First-principles data

Calculations on a (10-10)-oriented Sc₄PdNi₂Zn surface (R-3m) (6.5 Å film) with HSE06 yield a computed bandgap energy of 0.00 eV. With HSE06, we obtain for a (101)-oriented Ti₃GaC surface (P4/mbm) (11.8 Å film) a computed bandgap energy of 0.00 eV. Calculations on a (110)-oriented ScIrGa₂ surface (Cmcm) (3.8 Å film) with r2SCAN+rVV10 yield a computed bandgap energy of 0.00 eV. With r2SCAN+SOC, we obtain for a (110)-oriented SrAg₂Al₂ surface (P4/nmm) (8.8 Å film) a computed bandgap energy of 0.00 eV. With TPSS, we obtain for Na₃PS₄ (sodium thiophosphate) (Pmn2₁) a computed bandgap energy of 3.29 eV. In experiments on Na3PS4 (P-421c), the band gap is 4.05 eV (powder, UV-vis diffuse reflectance). With rev-vdW-DF2, we obtain for a sheet of SbSeO (C2) (1 layer) a computed bandgap energy of 1.21 eV. Calculations on Ca₂Pd₆Ge₃ (P-62m) with PBEsol yield a computed bandgap energy of 0.00 eV. Calculations on the (010) surface of Au3In2Sn (P21/m) (7.7 Å film) with HSE06 yield a computed bandgap energy of 0.00 eV.